HSE06 gives InYTeSe(11-20) (#160) (4.2 Å film) a theoretical bandgap of 2.3 eV.

HSE06@PBE gives a two-dimensional crystal of α-GeSe (#62) (3 layers) a theoretical bandgap of 1.4 eV. Experiment gives GeSe (Pnma) a band gap of 1.26 eV (nanostructure, 4 layers, diffuse reflectance).

PBEsol predicts that the (111) surface of GdPd3 (Pm-3m) (4.7 Å film) has a theoretical bandgap of 0.0 eV.

HSE06@PBE predicts that the (001) surface of Cd2P3Cl (C2/c) (11.3 Å film) has a theoretical bandgap of 0.4 eV. Experiment gives bulk Cd2P3Cl (C2/c) a band gap of 1.87 eV (powder).

r2SCAN gives a film with its surfaces parallel to the (110) planes of GaSb (about 9 Å thick, with P for the outermost Sb) a theoretical bandgap of 0.5 eV.

r2SCAN gives Si2GeO6 (#5) a theoretical bandgap of 5.3 eV.

PBE+D4 gives cuprite-type Ag2O(111) (8.1 Å film) a theoretical bandgap of 0.5 eV. Experimentally, bulk Ag2O (Pn-3m) has a band gap of 1.4 eV.

PBEsol gives Sn2AuLi (#164) a theoretical bandgap of 0.0 eV.

HSE06@PBE predicts that B1 RbH(110) (8.4 Å film) has a theoretical bandgap of 3.1 eV. When bulk RbH (Fm-3m) is measured, the band gap is 4.91 eV (powder, optical transmission).

r2SCAN+D3(BJ) gives CaZrS3 (Pnma) a theoretical bandgap of 0.8 eV.

LDA gives Al3Mg (#194) a theoretical bandgap of 0.0 eV.

PBE predicts that CuNb(10-10) (#194) (13.8 Å film) has a theoretical bandgap of 0.0 eV.

PBE0+D3(BJ) predicts that ordered Hf0.5Zr0.5S2 (#10) has a theoretical bandgap of 2.1 eV.

LDA predicts that a sheet of Al5InTeSe3S2 has a theoretical bandgap of 1.6 eV.

PBE predicts that a two-dimensional crystal of ordered MoS0.5Se1.5 (#10) (2 layers) has a theoretical bandgap of 1.2 eV.

PBE0 predicts that TiZrPb2O6 (#99) has a theoretical bandgap of 4.5 eV.